When CN4Zr5 (space group R-3m, #166) is calculated with revPBE, the electronic DOS in a window of about ±0.2 eV centered on the Fermi energy is 0.337 states/eV per atom.

When marcasite-type OsP2 (+2% axial strain along [100] at fixed cross-section) is calculated with HSE06, the calculated smallest direct gap is 1.812 eV.

When BaSnF6 (space group R-3) is calculated with PBE, the average nearest-neighbor distance is 2.078 angstrom, the unit-cell parameter c is 15.95 angstrom and the mean bond length between the Ba site and its 6 nearest neighbours is 2.597 angstrom.

We ran PET-OMat-S (machine-learned potential) on L11 CuNi (1.5 GPa) and found that its atomic volume is 11 A^3/atom.

When CrFe2 (space group Fmmm, #69) is calculated with SevenNet-l3i5 (machine-learned potential) (remark: doubtful: it relaxed to a cell whose proportions differ from the given one's by over 8%), the compression modulus is 122 GPa.

We ran revPBE on AuHf2 (space group I4/mmm, #139) (+1.5% (001) biaxial strain) and found that its electronic DOS in a window of about ±0.2 eV centered on the Fermi energy is 0.394 states/eV per atom, its Fermi-surface average of vF is 4.435 10⁵ m/s, its strain energy Es is 4.501 meV/atom and its mean in-plane stress (negative in compression) is 2.309 GPa.

We ran PBEsol on MgO6Sn2Zn (space group R3, #146) (+2% (0001) biaxial strain) and found that its atomic volume is 12 A^3/atom.

We ran PBE on Cr6PSb5 (space group R32, #155) (lattice fixed to that of Cr6PAs5) and found that its magnetization M is 0.9 μB per atom.

Measurements on Sb (R-3m) find a transverse speed of sound of 1.73 km/s (293 K) and a Debye temperature of 220 K (compiled low-temperature limit). Measurements on Sb (rhombohedral, R-3m) find a longitudinal speed of sound of 3140 m/s (293 K). When bcc Sb is calculated with SevenNet-0 (machine-learned potential), the longitudinal sound speed in the polycrystalline material is 2.828 km/s, the aggregate shear-wave velocity VS is 0.999 km/s and the θD from elastic constants is 112.6 K.

When InN4Sc3 (space group C2/m, #12) is calculated with PBEsol, the atomic volume is 12 A^3/atom.

We ran r2SCAN on LiScAuSn (space group F-43m) and found that its ΔHf is -0.5 eV/atom.

When FeCo2Au4 (space group R-3m) is calculated with PBEsol, the ΔHf is 0.3 eV/atom.

When F6PtZn (space group R-3, #148) (+1% axial strain along [11-20] at fixed cross-section) is calculated with HSE06@PBE, the calculated smallest direct gap is 4.308 eV.

We ran r2SCAN on Ag2NbO6Ta (space group R-3, #148) and found that its calculated smallest direct gap is 1.984 eV.

When Sc6MgCdC2 (space group Fm-3m) is calculated with r2SCAN, the electronic DOS in a window of about ±0.2 eV centered on the Fermi energy is 1.129 states/eV per atom.

When BaMgB8 (space group Pmn21) is calculated with PBE (remark: doubtful), the electronic DOS in a window of about ±0.4 eV centered on the Fermi energy is 0.053 states/eV per atom.

When B6NiO12Sr2 (space group R-3, #148) is calculated with PBE+U, the maximum site-projected spin moment is 1.810 μB.

We ran PBE on AgCl2Cu (space group R3m, #160) and found that its mh* (harmonic average over directions) is 0.818 m₀, its polycrystalline shear modulus in the Voigt-Reuss-Hill approximation is 5.61 GPa, its E_VRH is 16.02 GPa, its elastic tensor component C11 is 41.87 GPa and its elastic tensor component C12 is 28.91 GPa.

As measured, AlLaO3 (Pm-3m) at ambient pressure has a volume of 11.08 Å³/atom (diffraction). When AlLaO3 (space group Imma, #74) (4.5 GPa) is calculated with PBEsol, the atomic volume is 11 A^3/atom.

We ran HSE06@PBE on MoSSe (space group P-3m1, #164) (-1.6% (0001) biaxial strain) and found that its calculated smallest direct gap is 1.414 eV.

Measurements on BrHgI (alloy, Cmc21) find a band gap of 2.7 eV (approximate absorption edge from UV-vis diffuse reflectance). When BrHgI (space group P-4m2, #115) is calculated with HSE06@PBE, the calculated band gap is 1.8 eV.

When Bi2CrO6 (space group I-42m, #121) is calculated with RPBE, the calculated smallest direct gap is 2.533 eV.

When Al2CdO6Si (space group P-3m1, #164) is calculated with MACE-MPA-0+D3(BJ) (machine-learned potential), the atomic volume is 11 A^3/atom.

We ran vdW-DF on AsB3N2 (space group P-6m2, #187) (lattice fixed to that of B3N2P) and found that its electronic DOS in a window of about ±0.4 eV centered on the Fermi energy is 0.173 states/eV per atom.